DFT results

Calculations on Ni3CoHf2Si4 (C222, No. 21) (+1.5% biaxial strain parallel to (001)) with SevenNet-0 (machine-learned potential) yield an atomic volume of 13.7 A^3/atom.

Calculations on ordered PbSe0.25Te0.75 (P4/mmm, No. 123) with r2SCAN yield an atomic volume of 33.6 A^3/atom.

Calculations on Ga2HgS4 (Ama2, No. 40) (+2.4% biaxial strain parallel to (001)) with PBEsol yield an atomic volume of 23.0 A^3/atom. Experiment gives unstrained Ga2HgS4 (I-4) a volume of 22.21 Å³/atom (diffraction).

Calculations on SiC (Pmm2, No. 25) (+1.5% biaxial strain parallel to (100)) with PBEsol yield an atomic volume of 10.8 A^3/atom. In the lab, unstrained SiC (24-layer polytype, R3m) shows a volume of 10.37 Å³/atom (diffraction).

With PBE, we obtain for AlMo6Si (Pm-3, No. 200) an atomic volume of 15.0 A^3/atom.

Calculations on Al12CuRu (Amm2, No. 38) with PET-OMat-S (machine-learned potential) yield an atomic volume of 16.0 A^3/atom.

With SevenNet-0 (machine-learned potential), we obtain for Sc2InGaSe6 (R3) (+2% biaxial strain in the (0001) plane) an atomic volume of 25.1 A^3/atom.

With PET-OMat-S (machine-learned potential), we obtain for SnCoCu2Se4 (C2, No. 5) an atomic volume of 23.2 A^3/atom. As measured, SnCoCu2Se4 (I-42m) has a volume of 22.72 Å³/atom (diffraction).

With LDA, we obtain for Fe2HfBaSi2 (P4mm, No. 99) (+0.8% biaxial strain parallel to (100)) an atomic volume of 19.3 A^3/atom.

Calculations on ReMo3S4Se4 (P3m1, No. 156) (-0.75% biaxial strain parallel to (0001)) with PBE+D3(BJ) yield an atomic volume of 18.3 A^3/atom.

Calculations on Rh3Pd (Pm-3m, No. 221) with WC yield an atomic volume of 13.9 A^3/atom.

With PBE, we obtain for MoNbTa (P3m1, No. 156) an atomic volume of 17.3 A^3/atom.

Calculations on trigonal Te (P3121, No. 152) with PET-OMAD-S+D3(BJ) (machine-learned potential) (remark: doubtful) yield an atomic volume of 29.7 A^3/atom. Measurements on Te (P3121) find a volume of 33.99 Å³/atom (diffraction).

Calculations on Ni3Mn (P4/mmm, No. 123) (-0.8% uniaxial strain parallel to [001]) with PET-OMat-S (machine-learned potential) yield an atomic volume of 10.8 A^3/atom. Experimentally, unstrained Ni3Mn (Pm-3m) has a volume of 11.60 Å³/atom (diffraction).

Calculations on GaCuBr4 (C2/m, No. 12) (-1% uniaxial strain parallel to [010]) with PBE+D3(BJ) yield an atomic volume of 24.6 A^3/atom.

With PBE, we obtain for eta2-CuAl (+1.6% biaxial strain parallel to (100)) an atomic volume of 14.4 A^3/atom. Experimentally, unstrained CuAl (C2/m) has a volume of 14.03 Å³/atom (diffraction).

Calculations on ordered MgSe0.75S0.25 (Pm-3m, No. 221) with PBE yield an atomic volume of 20.1 A^3/atom.

With PET-OMat-S (machine-learned potential), we obtain for MnCaN2 (P63/mmc, No. 194) (+0.5% biaxial strain parallel to (11-20)) an atomic volume of 11.0 A^3/atom.

With PBEsol, we obtain for ordered Ge0.875Si0.125 (Cmm2, No. 35) an atomic volume of 22.5 A^3/atom.

With MACE-MPA-0 (machine-learned potential), we obtain for ZnSO4 (F-43m, No. 216) an atomic volume of 20.6 A^3/atom. In the lab, ZnSO4 (Pnma) shows a volume of 11.55 Å³/atom (diffraction).

With MACE-MPA-0+D3(BJ) (machine-learned potential), we obtain for ordered Mo0.5W0.5Se2 (P-3m1, No. 164) (-1.2% uniaxial strain parallel to [11-20]) an atomic volume of 20.3 A^3/atom.

With r2SCAN+rVV10, we obtain for NbGaC2 (P63mc, No. 186) an atomic volume of 13.4 A^3/atom.

Calculations on PtSiCSn (P3m1) (+0.75% biaxial strain in the (0001) plane) with optB88-vdW yield an atomic volume of 17.1 A^3/atom.

Calculations on AlBe (R-3m, No. 166) with MACE-MPA-0 (machine-learned potential) yield an atomic volume of 12.7 A^3/atom.

With AM05, we obtain for BiMn (P63/mmc, No. 194) an atomic volume of 21.9 A^3/atom. As measured, BiMn (P63/mmc) has a volume of 24.50 Å³/atom (diffraction).

With PBEsol, we obtain for CoRuSi4 (R-3m, No. 166) (P = 3 GPa) an atomic volume of 13.4 A^3/atom.

Calculations on B2 RuSc with r2SCAN yield an atomic volume of 16.4 A^3/atom. Experimentally, it has a volume of 16.43 Å³/atom (diffraction).

With rSCAN, we obtain for CsCl-type RbBr an atomic volume of 35.0 A^3/atom. In experiments on RbBr (Fm-3m), the volume is 40.65 Å³/atom (diffraction).

Calculations on GeSc2S2Te2 (Cm, No. 8) (P = 4 GPa) with r2SCAN yield an atomic volume of 23.8 A^3/atom.

Calculations on 1T-NbTe2 (P-3m1, No. 164) with PBE+D3(BJ) yield an atomic volume of 25.1 A^3/atom. Measurements on NbTe2 (C2/m) find a volume of 26.20 Å³/atom (diffraction).

With r2SCAN, we obtain for Cr3Si-type Nb3Sb (-3.6% biaxial strain parallel to (001)) an atomic volume of 17.5 A^3/atom. Experiment gives unstrained Nb3Sb (Pm-3n) a volume of 18.19 Å³/atom (diffraction).

With SevenNet-0 (machine-learned potential), we obtain for ordered In0.5Al1.5O3 (Cm, No. 8) (+1% biaxial strain parallel to (001)) an atomic volume of 11.0 A^3/atom.